Computed values

Q: What does SOGGA give for the Sb<sub>As</sub> defect in chalcopyrite ZnSiAs<sub>2</sub> (sublattice concentration 1/16)?
A: The calculated maximum gap around the Fermi energy is 0.857 eV and the calculated energy gap between occupied and unoccupied states is 0.857 eV.
In the lab, undoped ZnSiAs2 (I-42d) shows a band gap of 1.7 eV.

Q: What does r2SCAN+SOC give for the Bi<sub>Pb</sub> defect in PbHg<sub>3</sub>Te<sub>4</sub> in P-43m (sublattice concentration 1/4) (remark: doubtful: it includes the strain energy of another functional's geometry)?
A: The substitution energy is 0.68 eV.